Mg5Zr3 (I4/mmm, No. 139), -4.5% biaxial strain in the (001) plane; DFT (r2SCAN); lattice strain perpendicular to the (001) planes 4.785 %
AlPSSi (P3m1, No. 156); PET-OMAD-S+D3(BJ) (machine-learned potential); average volume per atom 19 Å3/atom
ordered NbMo2.5W2.5 (P2/c, No. 13), +1% biaxial strain in the (001) plane; DFT (r2SCAN); longest Mo bond length in the first coordination shell 2.783 Å; lattice strain perpendicular to the (001) planes -0.684 %
Ca3OSi (Imma, No. 74); WC (remark: doubtful: it includes the strain energy of another functional's geometry); enthalpy of formation -1.6 eV per atom
Se3V2 (C2/m, No. 12), -0.8% uniaxial strain along [010]; rVV10; average volume per atom 20 Å3/atom
Ti8MnWCo2 (C2/m), +4.5% shear strain between [100] and [010]; DFT (r2SCAN); DOS within ~0.4 eV of E_F 1.204 states/eV per atom; strain energy E_s 8.196 meV atom⁻¹; shear stress 3.983 GPa
In4AlP4Sb (Imm2), +3% biaxial strain in the (001) plane; LAK; average volume per atom 28 Å3/atom
MnP-type IrSi (Pnma, No. 62), +1.5% uniaxial strain along [010]; vdW-DF2; average volume per atom 16 Å3/atom; vs measured: unstrained IrSi (Pnma): volume = 13.99 Å³/atom (diffraction)